DFT results

Crystal & Space group & System & Theory & Remark & Result & experiment \\
\hline
KCu2S2 & P-3m1, No. 164 & - & rev-vdW-DF2 & - & density 3.99 g/cm³; energy above competing phases 28 meV/atom; states at Fermi level 0.73 per eV per atom & - \\
Li4BaCu3 & P-62m, No. 189 & - & r2SCAN meta-GGA & - & volume 21 Å³/atom & - \\
PbGeS3 & Cc, No. 9 & - & at 0 K, r2SCAN+rVV10 & - & largest clamped Pockels coefficient r 10.66 pm/V; clamped n³r in the best direction 178.8 pm/V; largest clamped n³r over the permittivity along the field 12.03 pm/V & - \\
rocksalt lanthanum monoarsenide & Fm-3m, No. 225 & - & HSE06 hybrid DFT & - & volume 30 Å³/atom & volume = 29.09 Å³/atom (diffraction) \\
RhSb3 & Im-3 & - & r2SCAN meta-GGA & - & magnetic moment 0.0 μB/atom & - \\
Na2AgPb & F-43m & - & anisotropic Eliashberg theory in PBEsol & - & superconducting temperature by anisotropic Eliashberg theory 0.1 K & - \\
Th2N2ClF & R3m, No. 160 & - & the Bethe-Salpeter equation (on r2SCAN's bands) & - & binding energy of the lowest singlet exciton by the Bethe-Salpeter equation 0.510 eV; height of the lowest singlet exciton above the lowest triplet 49.3 meV & - \\
Ac2CoGaO6 & Fm-3m, No. 225 & temperature: 300 & Boltzmann equation in r2SCAN+U & - & mean lattice thermal conductivity in r2SCAN at 300 K 4.37 W/(m K) & - \\
LuCd2 & P6/mmm, No. 191 & wavelength: 550, thickness: 10 & r2SCAN+rVV10 & - & chroma C* 11; share of sunlight that a flat surface absorbs 37 %; transmittance of daylight through a film 10 nm thick 42 %; width of the hyperbolic range of photon energy 0.00 eV; contrast of the reflectance between polarisations at 550 nm 31 points & - \\
In3AsSe2I2 & Imm2, No. 44 & - & DD-r2SCANH with spin-orbit coupling & - & theoretical band gap 1.6 eV & - \\
Cs2BeGeSe4 & Fddd & gap: HSE06, wavelength: 345, thickness: 500 & r2SCAN+rVV10 with independent particles and HSE06's gap, where absorption reaches 1 per μm & by direct transitions alone, 0.32 eV above the indirect gap & photon energy at which absorption reaches 1 per μm 3.21 eV & - \\
TlSnF3 & R3m, No. 160 & - & r2SCAN+rVV10 & - & magnetic moment 0.0 μB/atom & - \\